Ta (Pm-3n); r²SCAN; density: 16.25 g/cm³; average nearest-neighbor distance ⟨dNN⟩: 2.722 Å; a-axis lattice constant: 5.288 Å; average first-shell bond length around the Ta site: 3.047 Å; vs expt.: a = 5.281 Å (A15 (beta-W type), 85 K, powder X-ray diffraction); Ta (cubic, Im-3m): density 16.6 g/cm³
GeW3 (Pm-3n), on the lattice of Cr3Ge; r²SCAN; frequency of the lowest Γ-point optical mode (negative values denote imaginary frequencies): 158.7 1/cm
C2SiTi4Zn (P-6m2); GGA-PBEsol (remark: without LO-TO splitting); highest-frequency Γ mode without LO–TO splitting: 655 1/cm
LuInW2O8 (P-3m1); SCAN (remark: doubtful: the result may owe much to the strain of another method's geometry); calculated smallest valence-to-conduction band gap at the same k-point: 4.606 eV
AsSiW6 (Pm-3), on the lattice of V6SiAs; GGA-PBEsol; calculated energy band gap: 0.00 eV
CdH6IrNa (F-43m), at 5 GPa; r²SCAN (remark: without LO-TO splitting); highest-frequency Γ mode without LO–TO splitting: 2173 1/cm
B6Ge (R-3m); GGA-PBEsol; calculated energy band gap: 0.00 eV
CuNNb3 (Pm-3m); HSE06; density of states N(E) averaged over approximately EF ± 0.2 eV: 0.712 states/eV per atom
AlAs2B3P2 (Cmm2); r²SCAN; calculated energy band gap: 0.81 eV
AgKMgSSe (P-1); PET-MAD-S 1.6 (machine-learned potential); volume: 27.2 Å3/atom
L10 CoPt (P4/mmm), -1.2% uniaxial strain along [110]; r²SCAN+SOC; magnetic moment per atom: 1.20 μB/atom; vs expt.: unstrained CoPt (P4/mmm): net moment 1.2 μB/atom
In2Mg (Cmmm); revTPSS; calculated energy band gap: 0.00 eV
MgCdZn2Te2S2 (Cm); PBEsol+D3(BJ) (remark: doubtful: it includes the strain energy of another functional's geometry); mixing energy relative to MgCdZn2S4 and MgCdZn2Te4 in the Cm structure: 48.86 meV/atom
Be3Cd2STe4 (Cm); PBEsol+D3(BJ) (remark: doubtful: it includes the strain energy of another functional's geometry); mixing energy relative to Be5STe4 and Cd5STe4 in the Imm2 structure: 39.97 meV/atom
KNbS3 (R-3); mTASK; calculated smallest valence-to-conduction band gap at the same k-point: 2.059 eV
cubic KO3Ta, +1% uniaxial strain along [111]; r²SCAN; volume: 12.8 Å3/atom; vs expt.: unstrained KO3Ta (Pm-3m): volume 12.69 Å³/atom (298 K, diffraction)
BaRh2GaAs (I4mm), +1% biaxial strain in the (100) plane; SevenNet-0 (machine-learned potential); volume: 21.7 Å3/atom
AgAsSe4Zn (I-4); SevenNet-l3i5 (machine-learned potential) (remark: without LO-TO splitting); highest-frequency Γ mode without LO–TO splitting: 262 1/cm
B2C2Ca (Pnnm); MACE-MPA-0 (machine-learned potential); frequency of the lowest Γ-point optical mode (negative values denote imaginary frequencies): 117.8 1/cm
As2CoLaPt (I-4m2); MACE-MPA-0 (machine-learned potential); volume: 18.7 Å3/atom
Mn3Pb (Pm-3m); LDA (remark: not the ground state; doubtful: it includes the strain energy of another functional's geometry); ΔHf: 0.94 eV/atom
CN2Zn (I-42d), -0.5% uniaxial strain along [110]; HSE06; calculated smallest valence-to-conduction band gap at the same k-point: 5.278 eV; elastic strain energy: 0.061 meV/atom; uniaxial stress (+ tensile, − compressive): -0.318 GPa
Fr3LuF6 (I4/m); r²SCAN+D3(BJ); direction-averaged optical dielectric constant: 2.303; long-wavelength index of refraction (isotropic average): 1.518; Δn (ne − no): 0.011
HfMgN4Sc2 (P2/m), +1% uniaxial strain along [100]; HSE06; calculated energy band gap: 0.72 eV